Simulation summary

TmNi4Au (space group F-43m, #216)
functional: DFT (r2SCAN)
volume per atom: 13.5 Å³ per atom

CsMoO2F3 (space group Imma, #74)
functional: DFT (r2SCAN)
volume per atom: 18.4 Å³ per atom
lab value: volume 17.89 Å³/atom (diffraction)

Cd2(PO4)(OH) (space group P-1, #2)
functional: r²SCAN+rVV10
volume per atom: 12.7 Å³ per atom

Ce4H(NH2)3N4 (space group Cm, #8)
functional: DFT-PBEsol
volume per atom: 10.7 Å³ per atom

Pd3PtSe (space group Cmcm)
functional: DFT (r2SCAN)
volume per atom: 17.5 Å³ per atom

Heusler YPd2In
functional: DFT (r2SCAN)
volume per atom: 19.3 Å³ per atom

Zr2HgBiN (space group P-3m1, #164)
functional: DFT (r2SCAN)
volume per atom: 20.3 Å³ per atom

Nb4Hg2C3 (space group P-3m1, #164)
functional: r²SCAN+rVV10
volume per atom: 14.2 Å³ per atom